Computed values

HfPt2S6 (R-3) | rev-vdW-DF2 (remark: without LO-TO splitting) | highest Γ-point phonon frequency 333 cm-1
Al2 Y1 (I4/mmm) | DFT (PBEsol) | E$_f$ -0.27 eV atom⁻¹; vs measured: Al2 Y1 (Fd-3m): formation enthalpy = -151 kJ/mol (298 K)
Pb4SnTe5 (R-3m) | DD-PBE0 | theoretical lowest direct band-gap energy E$_{dir}$ 0.757 eV; vs measured: Pb0.8Sn0.2Te (alloy, Fm-3m): band gap = 0.21 eV (300 K, p-type, electrolyte contact, near-surface region, capacitance-voltage extrapolation)
Ge2 Ta1 V2 Zr1 (P4mm) | WC | theoretical energy band gap 0.00 eV
Ge1 Mn2 Pr1 Si1 (I4mm) | DFT (PBEsol) | electronic DOS in a window of about ±0.2 eV centered on the Fermi energy 1.423 states/eV per atom | spin polarization P close to the Fermi level 64.75 % | maximum site-projected spin moment 1.770 μ_B
Ag1 Zn3 Zr4 (P4/mmm) | PET-OMat-S (machine-learned potential) | average volume per atom 19.0 Å^3/atom
Al1 Hf1 Ni1 Pd1 (F$\bar{4}$3m) | r2SCAN meta-GGA | electronic DOS in a window of about ±0.2 eV centered on the Fermi energy 0.616 states/eV per atom | average v$_F$ 4.384 10⁵ m/s | direction-averaged ω$_p$ 4.777 eV | orientation-averaged ρλ product 10.34 10⁻¹⁶ Ω m²
trigonal GST-147, +0.75% strain applied along the [11$\bar{2}$0] axis | optB86b-vdW | theoretical energy band gap 0.24 eV; vs measured: GeSb4Te7 (amorphous): optical gap = 0.5 eV (film, optical transmission)
tetragonal perovskite lead titanate, under biaxial strain of +1% in the (110) plane | r2SCAN meta-GGA | average volume per atom 13.5 Å^3/atom; vs measured: unstrained PbTiO3 (P4mm): volume = 12.66 Å³/atom (90 K, diffraction)
Al1 C2 Zr1 (P4/mmm) | r2SCAN meta-GGA | E$_f$ -0.10 eV atom⁻¹
Si6 Ti2 W1 (C222) | r2SCAN meta-GGA | E$_f$ -0.46 eV atom⁻¹
B1 Ga3 N2 P2 (P$\bar{4}$m2) | MACE-MPA-0 (machine-learned potential) | E$_f$ -0.24 eV atom⁻¹
Al3 F4 Ga1 S4 (P3m1) | rVV10 | E$_f$ -2.01 eV atom⁻¹
Ge2 S3 Sn2 Te1 (Pm) | rVV10 | B$_0$ 28 GPa
Ba1 Te3 Zr1 (Cmmm) | DFT (PBEsol) | E$_f$ -1.11 eV atom⁻¹
Ge3 Mn2 Pd2 Si1 Sr2 (C2) | optB86b-vdW | magnetic moment 0.60 μ_B/atom